How well do first-principles methods describe C16H14ClNO3S (P1)?

Volume: calculated: r2SCAN+rVV10 9.88 Å³/atom | measured: 10.61 Å³/atom (273 K, diffraction)